Calculated properties

At the r²SCAN+rVV10 level, Co2FeSe3 [R-3c] (remark: the magnetic order is undecided) shows a maximum atomic magnetic moment μ_max of 3.35 Bohr magnetons, a saturation magnetic polarisation Js of 0.00 T and a Fermi-level spin polarization magnitude of 0.00 %.
At the r²SCAN+rVV10 level, Cu2AsF [P4122] shows a density ρ of 4.14 g cm⁻³, an energy above the lowest-energy combination of other phases of 446 meV per atom and a cohesive energy of 3.37 eV per atom.
According to r²SCAN+rVV10, Ba5CuC2O2 [Pm] has a ΔHf of -1.13 eV per atom.
At the HSE06 level, Cs2MgTe2 [P4_2/mcm] shows a calculated energy gap of 2.99 eV.
According to r2SCAN, V2O5 [C2/c] has a net magnetic moment μ of 0.00 μB per atom.
According to r²SCAN+U, LiZn2CoMn2O8 [Cmc21] has a calculated minimum direct band gap of 1.79 eV.
According to r2SCAN, Sr3MgGeP4 [Pnma] has a ΔHf of -1.03 eV per atom.
At the G₀W₀@r²SCAN, before the exciton level, C28H2O10N28S4 [C2/m] shows a calculated G₀W₀ quasiparticle gap (excitonic effects neglected) of 4.63 eV.
According to r²SCAN+rVV10, La2GaSb3 [Pnma] (no spin) has a density ρ of 6.58 g cm⁻³, a cohesive energy of 4.30 eV per atom and an electronic density of states at the Fermi level N(EF) of 0.047 per eV per atom.
At the r2SCAN level, L12 Mn3Sb shows an incompressibility of 71 GPa.
At the r²SCAN+U level, Li2Cr2B4O9(OH)3 [Pc] shows an incompressibility of 131 GPa.
At the r2SCAN level, Mn2TiSe4 [Cmmm] shows an incompressibility of 52 GPa.
At the r2SCAN level, the (2 1 3) face of keutschite (AgCu2AsS4) (remark: may be polar) shows a surface energy γ of 0.38 J/m^2.
At the r2SCAN level, the (0 1 0) face of CuMnS4 [P2_1/c] shows a surface energy γ of 0.35 J/m^2.
According to r²SCAN+rVV10, ScAlSe3 [Cmc2_1] has a ΔHf of -1.48 eV per atom.
According to r²SCANh, Sr2ScO3 [Immm] has a ΔHf of -3.04 eV per atom.
At the HSE06 level, Ruddlesden-Popper Sr3Fe2O6 [I4/mmm] shows a maximum atomic magnetic moment μ_max of 3.77 Bohr magnetons, a saturation magnetic polarisation Js of 0.00 T and a min(E_non-FM) − EFM of -185 meV per magnetic atom.
At the r²SCAN+U level, LaMnRhO4 [P-1] shows a volume per atom of 12.0 Å³/atom.
According to r2SCAN, Cr3Mn3In2 [P4mm] has a calculated energy gap of 0.00 eV.
According to r2SCAN, SrCuO [Cmcm] has a volume per atom of 15.8 Å³/atom.
According to r2SCAN, CaFeIn [P2/m] (remark: the magnetic order is undecided) has a maximum atomic magnetic moment μ_max of 2.92 Bohr magnetons, a saturation magnetic polarisation Js of 0.45 T, a Fermi-level spin polarization magnitude of 26 % and a min(E_non-FM) − EFM of 0.0 meV per magnetic atom.
According to diffusion Monte Carlo on cohesion (with LDA's fixed nodes), NaCaSb [P4/nmm] has a DMC cohesive energy of 2.70 eV per atom.
According to r2SCAN, the (0001) surface of Co3Ni3C [P-31m] has a WF of 5.11 eV.
In the lab, Bi2Se3 (R-3m) shows a bulk modulus of 32.9 GPa (powder, equation-of-state fit). According to r²SCAN+D4, Bi2Se3 [R-3c] has an incompressibility of 50 GPa.